First-principles data

[DFT (r2SCAN)] Mg2InCr3S8 [R-3m], Ag substituting for Mg, 1 in 4 (remark: not the ground state): lattice parameter along the a axis = 7.237 Å, unit cell dimension c = 18.25 Å, mean dopant-site bond length (CN = 4) = 2.495 Å, relative change in mean atomic volume = -0.144 %
[DFT (r2SCAN)] Au-Al compound AuAl [P-6m2, #187], Ge_Al, 1 in 12: lattice parameter along the a axis = 3.941 Å, unit cell dimension c = 2.782 Å, mean dopant-site bond length (CN = 8) = 2.728 Å, relative change in mean atomic volume = 0.739 %
[DFT (r2SCAN)] Ni-Cu compound NiCu2 [P-3m1, #164]: lattice parameter along the a axis = 2.493 Å, unit cell dimension c = 6.143 Å
[DFT (r2SCAN)] L12 Fe3Ga [Pm-3m], Ag substituting for Ga, 1 in 8: lattice parameter along the a axis = 3.658 Å, mean dopant-site bond length (CN = 12) = 2.632 Å, relative change in mean atomic volume = 1.401 %
[DFT (r2SCAN)] ordered CaZn2In0.5Ga1.5 [C222, #21], Sn_Zn (site 1 of 3), 1 in 12: lattice parameter along the a axis = 5.985 Å, unit cell dimension b = 6.005 Å, unit cell dimension c = 11.15 Å, mean dopant-site bond length (CN = 4) = 2.717 Å, relative change in mean atomic volume = 1.860 %
[DFT (r2SCAN)] YbOs2Si2 [I4/mmm]: lattice parameter along the a axis = 4.181 Å, unit cell dimension c = 9.559 Å; vs observed: a = 4.115, c = 9.616 Å
[DFT (r2SCAN)] TiHf2S5Se, ultrathin sheet: lattice parameter along the a axis = 3.605 Å, unit cell dimension b = 18.70 Å, height difference Δz between the highest and lowest atoms = 3.047 Å
[r2SCAN+D3(BJ)] InTeI [C2/m, #12]: lattice parameter along the a axis = 15.80 Å, unit cell dimension b = 4.402 Å, unit cell dimension c = 7.535 Å
[DFT (r2SCAN)] Ti-Mn-Cu compound Ti4MnCu [P4/mmm, #123]: lattice parameter along the a axis = 2.972 Å, unit cell dimension c = 10.05 Å
[DFT (r2SCAN)] BaSc2As2 [I4/mmm]: lattice parameter along the a axis = 4.439 Å, unit cell dimension c = 13.78 Å, crystallographic density Dx = 4.613 g/cm3, ⟨dNN⟩ = 2.906 Å, minimum atomic pair distance r_min = 2.718 Å
[DFT (r2SCAN)] nickel bismuthide [Cmcm, #63], Fe_Ni, 1 in 12: lattice parameter along the a axis = 3.740 Å, unit cell dimension b = 10.07 Å, unit cell dimension c = 4.013 Å, mean dopant-site bond length (CN = 9) = 2.791 Å, relative change in mean atomic volume = 1.156 %
[DFT (r2SCAN)] Ti3Cu4Ge2 (titanium copper germanide) [P-62m, #189]: lattice parameter along the a axis = 6.159 Å, unit cell dimension c = 3.832 Å, crystallographic density Dx = 7.163 g/cm3, ⟨dNN⟩ = 2.446 Å, minimum atomic pair distance r_min = 2.387 Å